First-principles data

Within PET-OMat-S (machine-learned potential), TaAg8 (space group I4/mmm) (-0.8% biaxial strain in the (001) plane) is found to have a volume of 17.8 Å³/atom.
Within LDA, trigonal HfNbCSn (space group P-3m1, #164) (remark: doubtful: it includes the strain energy of another functional's geometry) is found to have a formation energy of -0.68 eV/atom.
Within SCAN, triclinic GaSe2 (space group P1, #1) (uniaxial [100] strain of +0.8%) is found to have a mean electron effective mass of 0.24 m_e.
TiPtSe4 (space group P-3m1) was studied in GFN1-xTB (tight binding) (remark: doubtful: it relaxed to a cell whose proportions differ from the given one's by over 8%; without LO-TO splitting), where its highest zone-center phonon frequency equals 247 cm-1.
Within PBEsol+DMFT, Ti6NiAs2 (space group P-62m) is found to have a largest lasting moment of a d shell in the paramagnet of 0.182 μB, a largest instantaneous moment of a d shell of 1.653 μB and a mass enhancement of the quasiparticles of 1.223.
orthorhombic NbCo (space group Pmma, #51) was studied in HSE06, where its formation energy equals 0.26 eV/atom.
tetragonal CrTa2CN2 (space group I4/mmm, #139) was studied in PET-OMat-S (machine-learned potential), where its elastic constant C44 equals 55.88 GPa, its Poisson's ratio (Hill average) equals 0.344, its longitudinal speed of sound in a polycrystal equals 5.524 km/s, its transverse speed of sound in a polycrystal equals 2.694 km/s and its elastic Debye temperature equals 411.1 K.
tetragonal Ru3Pt2NiAl2 (space group P4/mmm, #123) (shear strain of +1.8% between the [001] and [110] directions) was studied in mBEEF, where its density of states within about 0.2 eV of the Fermi level equals 0.925 states/eV per atom.
Hf3Nb2Pt (space group Cmmm) (on the lattice of Ta3Nb2Pt) was studied in r2SCAN, where its density of states within about 0.2 eV of the Fermi level equals 1.038 states/eV per atom.
tetragonal CaLaMn4Ge4 (space group P4/mmm, #123) was studied in PBEsol, where its density equals 6.693 g/cm³, its mean distance to the nearest neighbour equals 2.544 Å, its lattice constant a equals 3.959 Å, its lattice constant c equals 10.91 Å and its mean distance from the Mn site to its 4 nearest neighbours equals 2.402 Å.
orthorhombic strontium hafnium oxide (SrHfO3) (space group Cmcm, #63) (uniaxial [100] strain of -1%) was studied in HSE06, where its lattice constant a equals 5.863 Å, its lattice constant b equals 12.40 Å, its lattice constant c equals 5.718 Å, its density equals 5.020 g/cm³, its mean distance to the nearest neighbour equals 2.036 Å and its shortest distance from O to its first shell of neighbours equals 1.858 Å. Experiment gives unstrained SrHfO3 (perovskite) a density of 7.74 g/cm³ (from unit-cell volume).
Within QSGW, orthorhombic hafnium(IV) silicate (HfSiO4) (space group Cmmm, #65) is found to have a theoretical smallest direct gap of 5.048 eV.
Within SevenNet-0 (machine-learned potential), LaCoNiGa5 (space group C2/c) is found to have a bulk modulus of 89 GPa.
CaPb4Te5 (space group I4/m) was studied in HSEsol, where its theoretical band gap equals 1.53 eV.
monoclinic GaB5N3As3 (space group Cm, #8) (in the GaB5N3P3 lattice) was studied in r2SCAN, where its mean distance to the nearest neighbour equals 1.691 Å and its mean distance from the As site to its first shell of neighbours equals 2.007 Å.
Within PBEsol, rhombohedral Sc4PtCo2Ga (space group R-3m, #166) is found to have a transverse speed of sound in a polycrystal of 2.654 km/s and an elastic Debye temperature of 348.8 K.
rhombohedral ScInS2 (space group R-3m, #166) was studied in HSE06, where its theoretical band gap equals 0.85 eV.
Within PBEsol, monoclinic W5Co2Ni5 (space group C2/m, #12) is found to have a density of 14.74 g/cm³, a mean distance to the nearest neighbour of 2.547 Å, a lattice constant a of 11.08 Å, a lattice constant b of 3.668 Å, a lattice constant c of 8.270 Å and a β of the conventional cell of 116.9 °.
MnCo2InN (space group P4/mmm) was studied in LDA (remark: doubtful), where its magnetocrystalline anisotropy (positive for an easy axis) equals -0.092 meV/atom, its magnetocrystalline anisotropy per volume (positive for an easy axis) equals -1.314 MJ/m³ and its orbital moment of the most magnetic element equals 0.012 μB.
tetragonal Hf3Cr2C2N3 (space group I4mm, #107) was studied in r2SCAN, where its formation energy equals -1.18 eV/atom.
cubic palladium monotelluride (PdTe) (space group Fm-3m, #225) was studied in RPA@r2SCAN, where its formation energy equals -0.28 eV/atom. In the lab, PdTe (kotulskite, P63/mmc) shows a formation enthalpy of -37.7 kJ/mol (298.15 K).
CsCl-type strontium monoxide was studied in PBEsol, where its volume equals 14.7 Å³/atom. Measurements on SrO (Fm-3m) find a volume of 17.01 Å³/atom (diffraction).
Within WC, tetragonal CrRh4NiGa2 (space group P4/mmm, #123) is found to have a density of states within about 0.2 eV of the Fermi level of 0.988 states/eV per atom, a spin polarisation near the Fermi level of -23.26 % and a largest spin moment on one atom of 2.237 μB.
Within ωB97X, CuAgB2Se4 (space group I-4) (+1.5% biaxial strain in the (001) plane, other dimensions held) is found to have a theoretical smallest direct gap of 7.071 eV.